Computed values

With PET-OMAD-S (machine-learned potential), we obtain for Be1 Hg1 Se4 Si1 (I-4) a Hill shear modulus of 26.10 GPa, a VRH-averaged elastic modulus E of 65.42 GPa, a c11 of 65.88 GPa, a c12 of 30.22 GPa, a c13 of 34.22 GPa and a c33 of 69.43 GPa. With PET-MAD-S 1.6 (machine-learned potential), we obtain for Ag1 Pt1 Sr2 (R3m) a Hill shear modulus of 13.60 GPa, a VRH-averaged elastic modulus E of 36.19 GPa, a c11 of 77.12 GPa, a c12 of 53.26 GPa, a c13 of 14.82 GPa and a c33 of 38.85 GPa. Calculations on HfPd2O6 (P-31m) with DFT-PBEsol yield a Hill shear modulus of 92.32 GPa, a VRH-averaged elastic modulus E of 242.8 GPa, a c11 of 358.6 GPa, a c12 of 178.2 GPa and a c13 of 179.3 GPa. Calculations on Nb1 O5 V1 (Cc) with PET-OMAD-S (machine-learned potential) yield a Hill shear modulus of 59.09 GPa, a VRH-averaged elastic modulus E of 149.3 GPa, a νH of 0.264, a longitudinal sound speed in the polycrystalline material of 6.225 km s⁻¹, a transverse wave speed cT in a polycrystalline solid of 3.527 km s⁻¹ and a Debye characteristic temperature from elastic data of 522.2 K. With PET-OMat-S (machine-learned potential), we obtain for La2PO2 (I4/mmm) a Hill shear modulus of 22.76 GPa, a VRH-averaged elastic modulus E of 61.08 GPa, a c11 of 104.2 GPa, a c12 of 75.74 GPa, a c13 of 32.86 GPa and a c33 of 97.95 GPa. Calculations on Ga1 Ge1 In2 Zn2 (P1) with PET-MAD-S 1.6 (machine-learned potential) (remark: doubtful) yield a Hill shear modulus of 14.15 GPa, a VRH-averaged elastic modulus E of 38.62 GPa, a νH of 0.365, a longitudinal sound speed in the polycrystalline material of 3.097 km s⁻¹, a transverse wave speed cT in a polycrystalline solid of 1.429 km s⁻¹ and a Debye characteristic temperature from elastic data of 176.3 K. Calculations on rhombohedral lanthanum aluminum oxide (R-3c) with MACE-MPA-0+D3(BJ) (machine-learned potential) yield a Hill shear modulus of 106.2 GPa, a VRH-averaged elastic modulus E of 269.7 GPa, a c11 of 341.7 GPa, a c12 of 139.5 GPa, a c13 of 99.97 GPa and a c33 of 394.9 GPa. In experiments on LaAlO3 (R-3c), the C11 is 337 GPa (Brillouin scattering and ultrasound), the C12 is 151 GPa (Brillouin scattering and ultrasound), the C13 is 93 GPa (Brillouin scattering and ultrasound) and the C33 is 411 GPa (Brillouin scattering and ultrasound). With EAM (force field), we obtain for Au3 Mo1 (Pmmn) a Hill shear modulus of 28.73 GPa, a VRH-averaged elastic modulus E of 81.16 GPa, a νH of 0.412, a longitudinal sound speed in the polycrystalline material of 3.421 km s⁻¹, a transverse wave speed cT in a polycrystalline solid of 1.320 km s⁻¹ and a Debye characteristic temperature from elastic data of 172.3 K. Calculations on ordered ZnS0.5Se0.5 (I-42d) with DFT-PBEsol yield a Hill shear modulus of 31.49 GPa, a VRH-averaged elastic modulus E of 82.40 GPa, a c11 of 97.30 GPa, a c12 of 58.52 GPa and a c13 of 58.79 GPa. With SevenNet-0 (machine-learned potential), we obtain for In5BN5As (Cm) a Hill shear modulus of 19.32 GPa, a VRH-averaged elastic modulus E of 53.74 GPa, a νH of 0.391, a longitudinal sound speed in the polycrystalline material of 4.255 km s⁻¹, a transverse wave speed cT in a polycrystalline solid of 1.803 km s⁻¹ and a Debye characteristic temperature from elastic data of 236.0 K. With MACE-MPA-0 (machine-learned potential), we obtain for CsMnNiCl6 (P312) a Hill shear modulus of 6.44 GPa, a VRH-averaged elastic modulus E of 17.25 GPa, a c11 of 33.61 GPa, a c12 of 20.45 GPa, a c13 of 8.67 GPa and a c33 of 24.68 GPa. With PET-MAD-S 1.6 (machine-learned potential), we obtain for Cd1 F4 H2 (Fddd) a Hill shear modulus of 19.20 GPa, a VRH-averaged elastic modulus E of 52.86 GPa, a νH of 0.376, a longitudinal sound speed in the polycrystalline material of 4.685 km s⁻¹, a transverse wave speed cT in a polycrystalline solid of 2.087 km s⁻¹ and a Debye characteristic temperature from elastic data of 322.8 K.